Relaxed structures from a DFT study of Ni on Ti's site in SrTiO3 (Pm-3m)

They can include metastable forms and reference structures, such as a clean host or a free molecule. Learned potentials proposed many of the starting structures, and made any amorphous part.

A periodic cell (NiO36Sr12Ti11, charge +2), relaxed in r2SCAN with forces of up to 0.22 eV/Å left:
60
Lattice="3.9067 7.8133 3.9067 3.9067 3.9067 -7.8133 -3.9067 7.8133 -3.9067" pbc="T T T"
Ti 1.935 9.615 -9.772
O 1.42 12.08 -9.754
O 1.97 9.832 -7.852
O 2.056 13.772 -7.858
O 2.047 5.837 -7.781
O -1.954 9.767 -7.782
Sr 3.918 11.732 -7.791
Sr 3.885 15.602 -7.821
Sr -0.07 11.654 -7.683
Ti 1.801 5.838 -5.865
O 0.01 5.92 -5.859
O 2.162 7.761 -5.882
O 5.819 7.806 -5.87
O 0.034 9.714 -5.875
Ti 5.819 9.741 -5.882
Ti 1.965 9.757 -5.874
O 3.926 9.813 -5.871
O 1.97 11.727 -5.881
Ti 5.855 13.603 -5.855
O 0.006 13.657 -5.876
Ti 1.949 13.677 -5.879
O 1.96 3.913 -5.839
O 4.283 5.311 -5.849
O -1.962 7.815 -5.842
Ti -1.978 9.755 -5.831
O 3.94 13.694 -5.809
O 1.941 15.637 -5.837
O 3.913 17.551 -5.848
O -1.981 5.935 -3.884
O 2.021 5.877 -3.94
Sr 3.918 7.834 -3.865
Sr 0 7.859 -3.926
O 1.966 9.771 -3.919
O 5.863 9.764 -3.91
Sr 0.003 11.721 -3.925
Sr 3.864 11.696 -3.919
O 1.957 13.677 -3.912
Sr 3.839 15.626 -3.911
O -1.847 9.842 -3.848
O 1.9 3.929 -1.966
Ti 1.947 5.894 -1.968
O -0.055 6.068 -1.991
O 2.008 7.838 -1.956
O 0.01 9.769 -1.954
Ti 1.976 9.772 -1.953
O 3.907 9.8 -1.952
Ti 5.876 9.773 -1.959
O -0.009 13.655 -1.974
Ti 1.876 13.672 -1.953
O 0.015 1.935 -1.918
O -1.876 3.914 -1.948
Ni -1.81 9.902 -1.949
O 1.98 11.746 -1.922
Sr 0.032 3.9 -0.026
O 1.935 5.865 -0.019
Sr 3.918 7.814 -0.028
O 1.964 9.771 0.023
Sr 3.914 11.671 -0.006
O 1.964 7.802 1.942
Sr 3.838 7.739 3.802

A periodic cell (NiO36Sr12Ti11, charge +2, atomic moments summing to 1.7 μB), relaxed in r2SCAN with forces of up to 0.12 eV/Å left:
60
Lattice="3.9067 7.8133 3.9067 3.9067 3.9067 -7.8133 -3.9067 7.8133 -3.9067" pbc="T T T"
O -0.002 9.781 -9.761
Ti 1.953 9.762 -9.766
O 1.945 15.565 -9.773
O 1.947 13.685 -7.868
O 1.96 5.857 -7.816
Sr 3.935 7.788 -7.783
O -1.957 9.759 -7.792
O 1.95 9.78 -7.816
Sr 0.023 11.743 -7.837
Sr 3.872 15.6 -7.846
O 3.96 5.844 -5.857
O 0.021 5.853 -5.862
Ti 1.96 5.865 -5.86
O 1.963 7.81 -5.869
Ti -1.954 9.771 -5.852
O -0.002 9.764 -5.852
Ti 1.951 9.766 -5.859
O 3.908 9.756 -5.855
O 1.96 11.723 -5.87
Ti 1.952 13.668 -5.868
O 3.909 13.673 -5.87
O 1.953 15.631 -5.862
O -1.95 5.874 -3.909
O 1.964 5.86 -3.908
Sr -3.874 7.838 -3.875
Sr -0.026 7.836 -3.884
Sr 3.93 7.789 -3.93
O -1.949 9.755 -3.853
O 1.942 9.767 -3.906
O 5.855 9.752 -3.906
Sr -0.024 11.696 -3.885
Sr 3.905 11.718 -3.901
O 1.956 13.679 -3.929
Sr 3.904 15.627 -3.907
O -1.954 3.927 -1.955
O -0.002 5.871 -1.959
Ti 1.953 5.859 -1.955
O 3.907 5.862 -1.962
Ni -1.954 9.765 -1.954
O -0.054 9.782 -1.958
Ti 1.944 9.76 -1.954
O 3.885 9.773 -1.951
Ti 5.863 9.766 -1.957
O 1.951 11.723 -1.953
O 5.862 11.715 -1.954
O 0.001 13.658 -1.96
O 1.953 15.622 -1.952
O -0.003 1.952 -1.945
O 1.945 3.903 -1.944
O 1.943 7.816 -1.945
O -1.946 7.873 -1.947
Ti 1.948 13.672 -1.949
O 1.956 5.846 0.002
Sr -0.031 7.837 -0.031
Sr 3.908 7.811 0.001
O 1.945 9.768 0.002
Sr 3.907 11.72 -0.005
Ti 1.952 5.862 1.952
O 1.954 7.792 1.954
Ti 1.952 9.765 1.953

A periodic cell (NiO36Sr12Ti11, charge +1, atomic moments summing to 2.8 μB), relaxed in r2SCAN with forces of up to 0.11 eV/Å left:
60
Lattice="3.9067 7.8133 3.9067 3.9067 3.9067 -7.8133 -3.9067 7.8133 -3.9067" pbc="T T T"
O 1.955 11.875 -9.762
O 0.024 9.825 -9.741
O 1.997 9.837 -7.829
Sr 0.002 11.743 -7.823
O 1.93 13.679 -7.765
Ti 1.987 5.867 -5.862
O 3.892 5.866 -5.887
O 1.925 7.829 -5.899
O 0.006 9.802 -5.91
Ti 1.955 9.771 -5.869
Ti 1.949 13.671 -5.892
O 3.932 13.68 -5.872
O 0.005 5.87 -5.83
O 3.927 9.699 -5.831
Ti -1.951 9.772 -5.832
O 2.011 11.71 -5.822
O 5.861 11.688 -5.85
O 0.006 13.644 -5.809
O 1.988 15.63 -5.817
O -1.919 9.766 -3.955
O -1.975 5.937 -3.888
O 1.98 5.886 -3.909
Sr -3.875 7.848 -3.88
Sr -0.004 7.835 -3.908
Sr 3.912 7.797 -3.914
O 1.939 9.747 -3.902
O 5.895 9.694 -3.922
Sr -0.003 11.702 -3.905
Sr 3.894 11.729 -3.892
O 1.989 13.651 -3.891
O 5.84 13.687 -3.922
Sr 3.89 15.621 -3.897
O -1.941 3.944 -1.96
O 1.909 3.923 -1.988
Ti -1.958 5.816 -1.965
O -0.008 5.936 -1.979
Ti 1.951 5.861 -1.952
Ni -1.951 9.769 -1.955
Ti 1.922 9.763 -1.961
O 3.915 9.761 -1.982
O -1.947 11.57 -1.958
O 5.846 11.722 -1.995
O -0.011 13.618 -1.976
Ti 1.97 13.674 -1.975
O 1.933 15.626 -1.994
O 1.996 7.804 -1.909
O 0.024 9.765 -1.926
Ti 5.844 9.768 -1.936
O 1.981 11.722 -1.906
Sr 0.032 3.876 0.029
O 1.924 5.795 0.019
Sr -0.027 7.847 -0.032
Sr 3.926 7.823 -0.015
O 1.984 9.758 0.019
O 5.835 9.792 -0.013
Sr -0.029 11.689 -0.031
Sr 3.923 11.715 -0.019
Ti 1.953 9.769 1.949
Ti 1.961 5.908 1.961
O 3.893 9.765 1.967

A periodic cell (NiO78Sr26Ti25, charge +2), relaxed in r2SCAN:
130
Lattice="11.72 3.9067 0 0 11.72 -3.9067 3.9067 0 11.72" pbc="T T T"
O 2.017 7.825 -1.955
Ti 1.918 9.615 -1.954
O 7.785 9.732 -1.95
Ti 5.831 9.79 -1.957
Ti 9.752 9.76 -1.958
O 11.72 9.804 -1.957
O 3.817 10.006 -1.953
O 7.795 13.69 -1.95
Ti 9.758 13.663 -1.951
O 5.745 7.839 -1.949
O 5.899 11.736 -1.95
O 9.726 11.716 -1.943
O 11.705 13.647 -1.948
O 5.858 1.959 -0.001
Sr 3.897 3.884 0.003
Sr 7.778 3.878 -0.029
O 9.834 5.836 0.025
O 1.946 5.855 -0.011
O 5.857 5.866 0.007
Sr 3.908 7.8 0.018
Sr 7.771 7.831 -0.037
Sr 11.721 7.812 -0.037
O 9.763 9.736 0.003
O 1.928 9.844 -0.032
O 5.834 9.766 0
Sr 3.922 11.74 0.038
Sr 7.808 11.703 0.004
Sr 11.671 11.688 0.021
O 9.744 13.659 0.007
O 2.029 2.04 0.058
Ti 1.913 5.875 1.948
O 1.985 7.804 1.911
O 7.826 9.638 1.945
Ti 1.947 9.772 1.949
O 11.71 13.63 1.949
O 1.398 0.353 1.954
O 3.899 1.938 1.953
Ti 5.877 1.953 1.958
Ni 2.081 2.085 1.955
O 1.895 3.898 1.957
O 5.881 3.917 1.963
O 9.745 3.904 1.956
O 12.078 5.294 1.958
O 3.892 5.826 1.953
Ti 9.606 5.825 1.952
Ti 5.769 5.854 1.96
O 7.816 5.93 1.958
O 10.009 7.725 1.953
O 5.802 7.802 1.96
Ti 5.848 9.748 1.956
Ti 9.763 9.726 1.956
O 3.897 9.78 1.955
O 11.723 9.821 1.954
O 5.895 11.7 1.961
O 9.723 11.682 1.956
Ti 9.743 13.641 1.972
O 2.044 2.033 3.856
O 5.856 1.955 3.924
Sr 3.891 3.894 3.917
Sr 7.784 3.87 3.943
O 9.845 5.834 3.876
O 5.855 5.867 3.911
Sr 3.89 7.821 3.92
Sr 7.781 7.821 3.943
Sr 11.732 7.821 3.947
O 9.752 9.731 3.903
O 5.862 9.766 3.918
O 13.67 9.779 3.903
Sr 3.894 11.715 3.899
Sr 7.805 11.702 3.909
Sr 11.702 11.715 3.909
O 9.767 13.654 3.907
O 13.657 13.659 3.89
Sr 11.641 3.828 4.037
O 13.656 3.908 5.848
O 7.822 5.856 5.832
O 11.731 5.857 5.841
Ti 13.669 5.862 5.839
O 3.892 9.767 5.846
Ti 13.643 13.653 5.846
O 3.913 1.927 5.889
Ti 5.854 1.943 5.873
O 7.806 1.953 5.88
O 5.857 3.901 5.88
O 9.767 3.893 5.875
Ti 5.849 5.848 5.866
O 3.903 5.861 5.867
Ti 9.765 5.854 5.859
O 5.855 7.82 5.898
O 9.758 7.802 5.86
O 13.678 7.815 5.871
Ti 5.851 9.755 5.868
O 7.798 9.755 5.871
Ti 9.758 9.761 5.862
O 11.709 9.755 5.859
Ti 13.665 9.759 5.857
O 5.859 11.725 5.885
O 9.749 11.711 5.858
O 13.665 11.716 5.86
Ti 9.754 13.669 5.859
O 11.71 13.661 5.854
Sr 15.541 15.556 7.684
O 5.859 1.94 7.847
Sr 3.89 3.889 7.804
Sr 7.82 3.89 7.809
Sr 11.712 3.907 7.821
O 5.868 5.869 7.816
O 9.778 5.868 7.811
O 13.669 5.862 7.799
Sr 3.865 7.78 7.789
Sr 7.829 7.787 7.785
Sr 11.71 7.814 7.813
O 9.739 9.766 7.818
O 13.661 9.773 7.816
O 5.824 9.851 7.848
Sr 7.825 11.74 7.78
Sr 11.71 11.713 7.813
O 13.657 13.668 7.81
O 5.831 3.904 9.749
O 13.639 3.907 9.746
O 3.907 1.94 9.781
Ti 5.856 1.921 9.783
O 7.812 1.965 9.756
O 9.783 3.911 9.76
Ti 5.857 5.776 9.762
O 7.805 5.821 9.767
Ti 9.745 5.86 9.77
O 11.714 5.911 9.795
Ti 13.664 5.863 9.759
O 13.689 7.811 9.761

A periodic cell (NiO78Sr26Ti25, charge +1, atomic moments summing to 1 μB), relaxed in r2SCAN with forces of up to 0.13 eV/Å left:
130
Lattice="11.72 3.9067 0 0 11.72 -3.9067 3.9067 0 11.72" pbc="T T T"
O 0.004 5.923 -1.964
O 2.05 7.834 -1.961
O 5.72 7.841 -1.953
Ti 1.921 9.625 -1.959
Ti 5.833 9.79 -1.957
Ti 9.753 9.759 -1.96
O 3.824 10.037 -1.96
O 5.918 11.736 -1.959
O 11.708 13.609 -1.954
O 7.807 13.699 -1.955
Ti 9.751 13.661 -1.951
O 7.786 9.715 -1.947
O 9.708 11.71 -1.935
O 2.025 2.006 -0.07
Sr 3.902 3.878 -0.002
Sr 7.779 3.878 -0.033
O 9.867 5.837 0.044
O 1.944 5.862 -0.02
O 5.852 5.865 0.006
Sr 3.903 7.792 0.019
Sr 7.769 7.827 -0.046
Sr 11.721 7.802 -0.049
O 9.775 9.736 0.009
O 5.835 9.768 -0.008
O 1.941 9.861 -0.032
Sr 3.928 11.742 0.046
Sr 7.805 11.714 0.002
Sr 11.678 11.688 0.019
O 9.763 13.662 0.006
O 1.413 0.308 1.946
Ni 2.103 2.081 1.949
O 12.119 5.272 1.949
Ti 1.907 5.836 1.948
O 3.897 5.811 1.949
Ti 9.617 5.831 1.946
O 2.013 7.819 1.901
O 5.798 7.805 1.939
O 7.836 9.617 1.939
O 5.926 11.698 1.947
O 11.718 13.617 1.941
O 3.93 1.986 1.951
Ti 5.863 1.955 1.97
O 1.88 3.938 1.955
O 5.915 3.929 1.955
O 9.755 3.904 1.964
Ti 5.764 5.853 1.957
O 7.827 5.953 1.956
O 10.046 7.735 1.96
Ti 5.848 9.75 1.953
Ti 9.768 9.731 1.955
Ti 1.948 9.752 1.95
O 3.908 9.804 1.951
O 11.725 9.862 1.96
O 9.704 11.686 1.957
Ti 9.745 13.641 1.971
O 5.859 1.956 3.909
Sr 3.897 3.885 3.921
Sr 7.782 3.868 3.94
O 9.872 5.841 3.881
O 5.857 5.883 3.902
Sr 3.884 7.813 3.911
Sr 7.782 7.82 3.943
O 5.873 9.745 3.902
O 9.754 9.73 3.903
O 13.673 9.79 3.908
Sr 3.895 11.718 3.896
Sr 7.805 11.713 3.909
Sr 11.706 11.714 3.91
O 13.662 13.638 3.898
O 9.791 13.656 3.901
O 2.018 1.993 3.971
Sr 11.654 3.832 4.033
Sr 11.734 7.816 3.957
Ti 13.67 5.845 5.809
O 7.823 5.854 5.819
O 3.899 9.769 5.839
O 5.871 11.715 5.824
Ti 13.642 13.647 5.844
O 3.92 1.919 5.915
Ti 5.855 1.944 5.899
O 7.821 1.974 5.856
O 5.851 3.912 5.853
O 9.777 3.896 5.875
O 13.646 3.9 5.905
Ti 5.851 5.847 5.862
O 3.907 5.866 5.863
Ti 9.774 5.851 5.858
O 11.72 5.868 5.888
O 5.859 7.823 5.885
O 9.759 7.804 5.86
O 13.687 7.824 5.896
Ti 5.852 9.755 5.857
O 7.805 9.758 5.87
Ti 9.76 9.761 5.859
O 11.712 9.753 5.861
Ti 13.67 9.752 5.857
O 9.751 11.71 5.856
O 13.671 11.715 5.878
Ti 9.752 13.67 5.859
O 11.718 13.652 5.858
Sr 15.546 15.559 7.681
O 5.889 1.952 7.795
Sr 3.893 3.877 7.798
Sr 7.816 3.883 7.807
Sr 11.717 3.903 7.817
O 5.879 5.889 7.806
O 9.761 5.871 7.818
O 13.65 5.872 7.849
Sr 3.866 7.779 7.785
Sr 7.828 7.784 7.778
Sr 11.719 7.807 7.812
O 9.738 9.766 7.817
O 13.661 9.775 7.824
O 5.832 9.858 7.834
Sr 7.829 11.741 7.774
Sr 11.71 11.716 7.815
O 13.67 13.668 7.812
O 3.909 1.928 9.742
O 7.829 1.976 9.72
O 5.818 3.914 9.712
Ti 13.671 5.858 9.73
Ti 5.855 1.913 9.807
O 9.798 3.912 9.755
O 13.631 3.9 9.762
Ti 5.857 5.771 9.758
O 7.803 5.805 9.775
Ti 9.75 5.858 9.769
O 11.71 5.929 9.816
O 13.714 7.816 9.789
O 9.767 1.963 11.711

A periodic cell (NiO36Sr12Ti11, charge +2), relaxed in HSE06 with forces of up to 0.15 eV/Å left:
60
Lattice="3.9067 7.8133 3.9067 3.9067 3.9067 -7.8133 -3.9067 7.8133 -3.9067" pbc="T T T"
Ti 1.938 9.582 -9.773
O 0.004 9.75 -9.75
O 1.418 12.117 -9.755
O 1.97 9.83 -7.855
O 2.065 13.775 -7.862
O 2.043 5.834 -7.776
O -1.955 9.769 -7.773
Sr 3.913 11.737 -7.797
Sr 3.879 15.588 -7.831
Sr -0.076 11.652 -7.675
Ti 1.771 5.842 -5.868
O 0.006 5.918 -5.857
O 2.141 7.767 -5.882
O 5.838 7.814 -5.868
O 0.047 9.725 -5.874
Ti 5.803 9.732 -5.89
Ti 1.952 9.759 -5.877
O 3.934 9.803 -5.876
O 1.974 11.733 -5.885
Ti 5.841 13.581 -5.857
O 0.013 13.667 -5.885
Ti 1.941 13.682 -5.873
O 1.955 3.911 -5.834
O 4.322 5.299 -5.848
O -1.949 7.824 -5.83
Ti -1.994 9.747 -5.844
O 3.949 13.687 -5.81
O 1.95 15.64 -5.836
O -1.984 5.93 -3.879
O 2.017 5.877 -3.941
Sr 3.921 7.836 -3.86
Sr 0.001 7.871 -3.924
O 1.978 9.776 -3.921
O 5.865 9.772 -3.905
Sr -0.004 11.712 -3.923
Sr 3.856 11.695 -3.921
O 1.956 13.683 -3.916
Sr 3.83 15.625 -3.909
O -1.836 9.857 -3.838
O 1.909 3.941 -1.965
Ti 1.944 5.891 -1.971
O -0.052 6.042 -1.993
O 1.995 7.84 -1.963
O 0.021 9.77 -1.952
Ti 1.984 9.768 -1.955
Ti 5.88 9.774 -1.97
O -0.001 13.672 -1.968
Ti 1.852 13.663 -1.952
O 0.026 1.943 -1.906
O -1.886 3.907 -1.945
O 3.9 9.789 -1.949
Ni -1.799 9.906 -1.949
O 1.981 11.752 -1.925
Sr 0.038 3.893 -0.027
O 1.943 5.872 -0.02
Sr 3.914 7.812 -0.035
O 1.977 9.767 0.03
Sr 3.913 11.662 -0.009
O 1.966 7.798 1.948
Sr 3.832 7.741 3.797

A periodic cell (NiO36Sr12Ti11, charge -4, net moment 4 μB), relaxed in HSE06:
60
Lattice="3.9067 7.8133 3.9067 3.9067 3.9067 -7.8133 -3.9067 7.8133 -3.9067" pbc="T T T"
Ti 1.945 9.801 -9.769
Ni 1.943 13.665 -9.768
O 1.96 7.803 -9.592
O -0.012 9.744 -9.573
O 1.958 15.689 -9.594
Sr -0.018 11.726 -7.853
Sr 3.915 7.772 -7.8
O 2.138 9.915 -7.82
Sr 3.855 15.616 -7.832
O 1.754 13.522 -7.732
O 3.83 5.823 -6.065
O -0.066 9.747 -6.101
O 1.934 7.765 -6.047
O 3.905 13.701 -6.038
O 1.935 15.638 -6.01
Ti 5.815 9.723 -5.868
Ti 1.938 9.772 -5.858
Ti 1.926 13.635 -5.9
Ti 5.857 13.671 -5.858
Ti 1.996 5.895 -5.849
Ti -1.922 9.8 -5.833
O 1.917 3.879 -5.717
O -0.042 5.856 -5.681
O -1.988 7.786 -5.71
O 1.943 11.779 -5.669
O -0.016 13.686 -5.652
O 3.948 9.795 -5.635
O 2.117 6.001 -3.964
O -1.772 9.892 -3.986
Sr 0 3.919 -3.912
Sr -0.053 7.825 -3.897
Sr 3.935 7.803 -3.929
O 1.747 9.627 -3.911
O 6.049 9.929 -3.885
Sr -0.024 11.718 -3.856
Sr 3.898 11.711 -3.893
O 5.651 13.517 -3.927
O 2.114 13.838 -3.885
Sr 3.909 15.623 -3.924
O 3.904 9.767 -2.154
O 1.921 3.857 -2.132
O -0.02 5.857 -2.137
O -1.97 7.728 -2.112
O 1.957 11.732 -2.119
O 0.002 13.677 -2.119
Ti 1.945 5.867 -1.953
Ti 1.955 13.675 -1.971
Ti 1.892 9.739 -1.949
Ti 5.823 9.762 -1.947
O -0.029 1.947 -1.783
O 1.957 7.874 -1.794
O 0.062 9.777 -1.761
Sr 0.008 0.021 -0.002
Sr -0.013 7.838 -0.013
Sr 3.89 7.801 0.026
O 5.645 9.604 -0.035
O 2.13 9.941 0.01
O 1.769 13.496 0.006
O 1.75 5.733 0.063
O 1.955 7.851 1.805

A periodic cell (NiO36Sr12Ti11, charge +2, net moment 2 μB), relaxed in HSE06 with forces of up to 0.13 eV/Å left:
60
Lattice="3.9067 7.8133 3.9067 3.9067 3.9067 -7.8133 -3.9067 7.8133 -3.9067" pbc="T T T"
O 1.957 7.843 -9.753
Ni 1.884 13.689 -9.756
Sr 0.049 11.763 -7.863
O 2.08 13.668 -7.944
Sr 3.887 3.927 -7.81
O 1.977 5.863 -7.819
Sr 0.028 7.792 -7.799
Sr 3.88 7.803 -7.784
O 1.95 9.827 -7.829
Sr 3.9 11.71 -7.8
Ti -1.951 9.764 -6.007
O 0.03 5.857 -5.873
Ti 1.928 5.855 -5.863
O 1.953 7.822 -5.857
O -0.011 9.771 -5.881
O 5.852 11.697 -5.855
O 0.017 13.665 -5.921
O 3.913 13.683 -5.851
O 1.951 15.626 -5.878
O 3.907 17.581 -5.865
O 3.94 5.864 -5.797
O -1.945 7.832 -5.798
Ti 1.913 9.781 -5.841
O 3.897 9.769 -5.825
O 1.96 11.733 -5.848
Ti 1.974 13.682 -5.761
Sr 3.942 7.771 -3.962
Sr 0.01 3.919 -3.912
O 1.927 5.812 -3.889
Sr 0.028 7.771 -3.913
O 5.875 9.731 -3.917
O 1.82 9.774 -3.864
Sr 3.921 11.736 -3.909
Sr 0.008 11.755 -3.903
O 1.944 13.707 -3.928
O -1.946 9.718 -3.767
O -1.999 7.914 -2.091
Ti 1.97 5.869 -1.967
O 1.934 7.816 -1.953
O 3.887 9.763 -1.978
Ti 5.949 9.761 -2.046
O 1.949 11.722 -1.962
O 5.859 11.701 -1.974
O 0.013 13.667 -1.952
Ti -1.909 5.814 -1.927
O -0.008 5.875 -1.944
Ti 2.09 9.757 -1.945
Ti 1.905 13.659 -1.876
O 1.941 3.868 -1.835
O -0.179 9.783 -1.814
O 1.974 5.888 0.003
Sr 3.9 7.795 0.005
O 1.932 9.771 -0.008
O 5.843 9.769 0.001
Sr -0.001 11.711 -0.003
O 1.971 13.651 -0.004
O 1.904 3.852 1.871
Ti 1.916 5.863 1.911
O 3.9 9.754 1.949
Ti 1.964 9.748 1.957

A periodic cell (NiO36Sr12Ti11, charge +1, net moment 3 μB), relaxed in HSE06 with forces of up to 0.19 eV/Å left:
60
Lattice="3.9067 7.8133 3.9067 3.9067 3.9067 -7.8133 -3.9067 7.8133 -3.9067" pbc="T T T"
Ti 1.927 9.647 -9.773
O 0.034 9.82 -9.793
O 1.953 15.585 -9.759
O 1.982 11.917 -9.737
Ni 1.961 13.734 -9.742
O 1.967 9.886 -7.853
Sr 3.929 7.781 -7.778
Sr -0.007 11.746 -7.779
O 1.957 13.727 -7.703
Ti 2.007 5.865 -5.876
O 3.929 5.87 -5.85
O 1.958 7.825 -5.924
O 3.912 9.748 -5.857
O 0.022 9.777 -5.883
Ti 1.95 9.783 -5.867
Ti 1.945 13.651 -5.87
O 1.961 3.886 -5.77
O 0.019 5.865 -5.844
Ti -1.958 9.75 -5.753
O 1.975 11.727 -5.826
O -0.001 13.667 -5.815
O 3.933 13.681 -5.816
O 1.976 15.683 -5.71
Sr 0.064 7.805 -3.955
O -1.936 9.758 -3.958
O 1.978 5.926 -3.91
O -1.927 6.005 -3.872
Sr -3.894 7.808 -3.908
Sr 3.907 7.788 -3.944
O 5.856 9.748 -3.911
O 1.946 9.755 -3.905
Sr 0.006 11.705 -3.884
Sr 3.879 11.726 -3.916
O 1.965 13.625 -3.857
O 5.881 13.618 -3.898
Sr 3.926 15.574 -3.896
O 1.942 3.881 -2.085
Ti 5.833 9.768 -2.065
O 1.96 15.655 -2.065
O 0.008 5.894 -1.969
Ti 1.932 5.875 -1.989
Ti 1.915 9.76 -1.958
O 3.902 9.779 -1.975
Ti 1.968 13.665 -1.982
O -1.943 3.928 -1.945
O 1.954 7.814 -1.921
O -0.004 9.8 -1.943
O 1.959 11.734 -1.885
O -0.01 13.67 -1.935
O 1.944 5.79 -0.005
Sr -0.001 7.818 -0.016
Sr 3.884 7.783 -0.022
O 1.951 9.753 0.018
O 5.861 9.775 -0.023
Sr -0.029 11.663 -0.046
Sr 3.873 11.724 -0.029
Ti 1.957 5.824 1.889
O 1.946 7.776 1.933
Ti 1.956 9.69 1.935
O 3.893 9.755 1.959

A periodic cell (NiO36Sr12Ti11), relaxed in DD-RSH-CAM with forces of up to 0.18 eV/Å left:
60
Lattice="3.9067 7.8133 3.9067 3.9067 3.9067 -7.8133 -3.9067 7.8133 -3.9067" pbc="T T T"
O 1.932 11.651 -9.783
O 1.931 5.879 -7.788
O 1.98 9.746 -7.781
O -1.918 9.802 -7.803
Sr 0.019 11.713 -7.814
O 1.951 13.685 -7.704
Ti -1.994 9.759 -5.984
O 2.081 3.95 -5.866
Ti 1.834 5.852 -5.902
O 3.884 5.866 -5.851
O 0.047 9.717 -5.863
Ti 1.929 9.768 -5.878
Ti 1.932 13.678 -5.91
O 0.015 5.885 -5.811
O 2.077 7.773 -5.808
O 3.922 9.83 -5.846
O 1.948 11.714 -5.811
O 5.886 11.759 -5.827
O 0.012 13.66 -5.796
O 3.918 13.679 -5.84
O 1.949 15.651 -5.819
O 3.925 17.527 -5.839
O -1.944 7.858 -5.747
Sr 3.869 11.708 -3.97
Sr 3.9 15.627 -3.985
O 1.969 5.798 -3.864
Sr 0.006 7.806 -3.892
Sr 3.895 7.829 -3.888
O -1.923 9.762 -3.935
O 2.004 9.765 -3.899
O 5.888 9.774 -3.889
Sr 0.023 11.736 -3.922
O 1.985 13.721 -3.845
O 0.031 1.962 -1.965
Ti -1.996 5.899 -2.001
Ti 1.941 5.859 -1.98
O 2.017 7.808 -1.977
Ti 1.909 9.768 -1.978
Ti 5.84 9.756 -2.02
O 1.984 11.744 -1.954
Ti 1.891 13.662 -1.977
O -1.928 3.878 -1.941
O 0.038 5.847 -1.949
Ni -1.893 9.774 -1.896
O 0.112 9.765 -1.944
O 3.974 9.825 -1.942
O 0.024 13.697 -1.949
O 2 3.867 -1.824
Sr -0.076 3.947 -0.08
O 1.953 5.936 0.009
Sr -0.029 7.817 -0.032
Sr 3.844 7.799 -0.043
O 1.994 9.76 0.008
Sr -0.025 11.699 -0.032
Sr 3.828 11.72 -0.013
O 1.963 13.63 0.014
O 1.935 3.989 1.914
Ti 1.893 5.82 1.888
Ti 1.919 9.761 1.916
Sr 3.835 7.773 3.829

A periodic cell (NiO36Sr12Ti11, charge -2, net moment 2 μB), relaxed in DD-RSH-CAM:
60
Lattice="3.9067 7.8133 3.9067 3.9067 3.9067 -7.8133 -3.9067 7.8133 -3.9067" pbc="T T T"
O -0.003 9.848 -9.696
Sr 0.015 11.72 -7.859
O 2.048 9.818 -7.818
O 1.852 13.57 -7.736
O 3.807 5.732 -5.969
O 2.052 7.811 -5.952
O 0.009 9.648 -5.995
O 3.909 13.547 -5.962
Ti 1.993 5.844 -5.876
Ti 1.958 9.756 -5.885
Ti 1.94 13.652 -5.921
O 2.064 15.615 -5.949
O -0.028 5.977 -5.776
O 5.745 7.905 -5.79
Ti -1.944 9.768 -5.835
O 3.894 9.897 -5.8
O 1.829 11.698 -5.77
O 5.746 15.589 -5.802
O -1.851 9.848 -4.021
O 2.026 5.94 -3.916
Sr -3.885 7.814 -3.913
Sr -0.014 7.827 -3.909
Sr 3.92 7.781 -3.942
O 1.883 9.664 -3.935
O 5.956 9.868 -3.923
Sr -0.016 11.698 -3.898
Sr 3.911 11.709 -3.931
O 5.746 13.587 -3.925
O 2.049 13.74 -3.899
Sr 3.909 15.614 -3.938
O 2.08 3.906 -2.081
O 0.013 5.708 -2.051
O -1.838 7.701 -2.061
O 3.934 9.627 -2.075
O 2.094 11.71 -2.059
O 0.002 13.571 -2.063
Ti -1.959 5.88 -1.988
Ti 1.946 5.851 -1.965
Ni -1.954 9.756 -1.972
Ti 1.913 9.763 -1.974
Ti 1.977 13.669 -1.993
O 0.001 2.058 -1.889
O 3.899 5.956 -1.855
O 1.856 7.791 -1.899
Ti 5.835 9.751 -1.95
O 0.099 9.872 -1.881
O 5.72 11.707 -1.885
O 1.844 15.615 -1.902
Sr 0.017 3.88 0.008
O 1.86 5.786 -0.032
Sr -0.02 7.818 -0.047
Sr 3.904 7.806 -0.005
O 5.767 9.678 -0.044
O 2.067 9.83 -0.019
Sr -0.023 11.699 -0.033
Sr 3.902 11.71 -0.013
O 1.857 13.55 -0.02
O 2.068 7.831 1.857
Ti 1.951 9.756 1.935
Ti 1.958 5.819 1.951

A periodic cell (NiO36Sr12Ti11, charge -4, net moment 2 μB), relaxed in DD-RSH-CAM:
60
Lattice="3.9067 7.8133 3.9067 3.9067 3.9067 -7.8133 -3.9067 7.8133 -3.9067" pbc="T T T"
Ni 1.94 13.681 -9.768
O 1.923 7.777 -9.625
O -0.034 9.762 -9.621
O 2.11 9.895 -7.892
Sr 0.001 11.715 -7.863
Sr 3.892 7.783 -7.808
Sr 3.872 11.763 -7.832
Sr 3.874 15.605 -7.818
O 1.767 13.545 -7.721
O -0.019 9.745 -6.055
O 3.81 5.84 -6.041
O 1.921 7.736 -6.023
O 3.91 13.684 -6.01
O 1.959 15.656 -6.002
Ti 1.988 5.879 -5.864
Ti 5.84 9.735 -5.867
Ti 1.944 9.76 -5.862
Ti 1.909 13.641 -5.883
Ti 5.844 13.674 -5.87
Ti -1.939 9.793 -5.827
O 1.923 3.89 -5.706
O -0.036 5.854 -5.674
O -1.968 7.8 -5.716
O 5.847 7.91 -5.705
O 3.906 9.776 -5.69
O 1.961 11.784 -5.673
O 0.057 13.698 -5.63
O -1.789 9.911 -4
O 2.114 5.992 -3.916
Sr -3.886 7.822 -3.895
Sr -0.052 7.818 -3.891
Sr 3.938 7.8 -3.911
O 5.998 9.937 -3.904
Sr -0.001 11.712 -3.873
Sr 3.893 11.71 -3.9
O 5.672 13.508 -3.917
O 2.124 13.837 -3.864
Sr 3.906 15.629 -3.934
O 1.777 9.624 -3.833
O -0.082 5.825 -2.171
O 1.943 3.832 -2.143
O -1.98 7.739 -2.13
O 3.92 9.775 -2.111
O 1.958 11.749 -2.091
O -0.019 13.695 -2.127
Ti -1.937 5.899 -1.953
Ti 1.944 5.855 -1.955
Ti 1.894 9.733 -1.967
Ti 1.965 13.671 -1.96
Ti 5.839 9.761 -1.944
O -0.026 1.932 -1.792
O 1.951 7.878 -1.762
O 0.065 9.802 -1.752
O 1.758 5.721 0.016
Sr 3.894 7.816 0.013
O 5.692 9.607 -0.026
O 2.121 9.921 0.03
Sr 3.898 11.72 -0.014
O 1.746 13.517 -0.026
O 1.924 7.831 1.795
